{"compound": "Ga6Al2P7As", "space_group": "P3m1", "system": "ε_biax = +2.25% in the (0001) plane", "method": "GFN1-xTB (tight binding)", "strain energy [meV/atom]": 10.29, "mean in-plane stress (negative in compression) [GPa]": 3.143}
{"compound": "3R-WSe2", "space_group": "R3m", "system": "at 1 GPa", "method": "GFN1-xTB (tight binding)", "volume per atom [Å³ per atom]": 18.4, "measured": "WSe2 (P63/mmc) at ambient pressure: volume = 20.15 Å³/atom (diffraction)"}
{"compound": "AgCu3Au2Sn2", "space_group": "Amm2", "system": "in the AgCu3Ni2Sn2 lattice", "method": "PBE", "density of states within about 0.2 eV of the Fermi energy [states/eV per atom]": 0.250}
{"compound": "Nb3Sn", "space_group": "Pm-3m", "method": "PBE", "E_f [eV/atom]": -0.08, "measured": "NbSn0.3333 (alloy, Pm-3n): formation enthalpy = -21.59 kJ/mol (298 K, Knudsen effusion mass spectrometry at high temperature)"}
{"compound": "AuO2", "space_group": "Fd-3m", "method": "MACE-MPA-0 (machine-learned potential)", "shear modulus (VRH average) [GPa]": 31.13, "Hill-averaged Young's modulus [GPa]": 84.51, "elastic stiffness constant C11 [GPa]": 122.7, "elastic stiffness constant C12 [GPa]": 86.93, "elastic stiffness constant C44 [GPa]": 45.07}
{"compound": "BaSrHf2O6", "space_group": "P4/mmm", "method": "LDA", "volume per atom [Å³ per atom]": 13.7}
{"compound": "MnPS3", "space_group": "C2/m", "system": "(001) in-plane biaxial strain of +3%, no out-of-plane cell relaxation", "method": "rev-vdW-DF2", "maximum atom-resolved spin moment [μB]": 4.214, "strain energy [meV/atom]": 13.72, "mean in-plane stress (negative in compression) [GPa]": 3.611, "measured": "unstrained MnPS3 (monoclinic layered, antiferromagnetic, C2/m): ordered moment = 4.43 μB (for Mn, neutron powder diffraction)"}
{"compound": "δ-Ni2Si", "system": "+1% uniaxial deformation along [001]", "method": "PBEsol", "remark": "doubtful", "uniaxial tensile stress (negative in compression) [GPa]": 2.369}
{"compound": "rock-salt SnSe", "space_group": "Fm-3m", "method": "LDA", "remark": "doubtful", "E − E(Pnma) [meV/atom]": -8.73}
{"compound": "K2NiV2O7", "space_group": "P2", "method": "PBE+U", "magnetization M [μB per atom]": 0.17}
{"compound": "BaCaSn2O6", "space_group": "P4/mmm", "system": "in the BaPbSn2O6 lattice", "method": "r²SCAN", "electron effective mass m* [m0]": 0.21}
{"compound": "MnCo3Ni", "space_group": "R3m", "method": "AM05", "magnetization M [μB per atom]": 0.79}
{"compound": "pyrite-type PdS2", "method": "MACE-MPA-0 (machine-learned potential)", "remark": "doubtful: the cell is unstable against strain in DFT", "bulk modulus B [GPa]": 67}
{"compound": "Ir2ClBr5", "space_group": "Amm2", "method": "PBE+D3(BJ)", "density [g/cm^3]": 6.205, "average nearest-neighbor distance ⟨dNN⟩ [Å]": 2.459, "lattice constant a [Å]": 6.416, "lattice constant b [Å]": 10.94, "length of lattice vector c [Å]": 6.251, "average of the 6 shortest interatomic distances from the Ir site [Å]": 2.484}
{"compound": "Al5P4As", "space_group": "Imm2", "system": "-1% uniaxial deformation along [100]", "method": "WC", "volume per atom [Å³ per atom]": 21.1}
{"compound": "LaYAl2O6", "space_group": "P4/mmm", "system": "under +2.25% shear between [110] and [001]", "method": "PBEsol", "hole conductivity effective mass (directional harmonic mean) [m0]": 0.838}
{"compound": "wurtzite MgSe", "space_group": "P63mc", "method": "MACE-MPA-0+D3(BJ) (machine-learned potential)", "volume per atom [Å³ per atom]": 26.1}
{"compound": "α-Si3N4", "system": "(11-20) in-plane biaxial strain of +1%, no out-of-plane cell relaxation", "method": "HSE06+D4", "calculated direct gap Eg,dir [eV]": 6.169, "measured": "unstrained Si3N4 (P31c): optical gap = 5.6 eV (powder, diffuse reflectance edge)"}
{"compound": "H4ScNF4", "space_group": "I4/mcm", "method": "PBE+D3(BJ)", "electron effective mass m* [m0]": 0.61}
{"compound": "MgCdZn2O4", "space_group": "Pm", "system": "(001) in-plane biaxial strain of +1.6%, no out-of-plane cell relaxation", "method": "LDA", "calculated band gap [eV]": 0.54}
{"compound": "ferroelectric LiTaO3", "space_group": "R3c", "method": "r2SCAN+rVV10", "remark": "doubtful: it includes the strain energy of another functional's geometry", "E_f [eV/atom]": -3.02, "measured": "formation enthalpy = -2.935 eV/atom (rhombohedral, powder, 298 K, oxide melt solution calorimetry with thermochemical cycle)"}
{"compound": "Tl2ZnZrS4", "space_group": "C2/m", "system": "ε_biax = +2% in the (001) plane", "method": "PET-MAD-S 1.6 (machine-learned potential)", "volume per atom [Å³ per atom]": 23.8}
{"compound": "AlTaO4", "space_group": "I-4m2", "method": "r²SCAN", "E_f [eV/atom]": -3.17}
{"compound": "RbFeCl3", "space_group": "P63/mmc", "system": "ε_biax = -1% in the (0001) plane", "method": "r²SCAN", "volume per atom [Å³ per atom]": 25.4}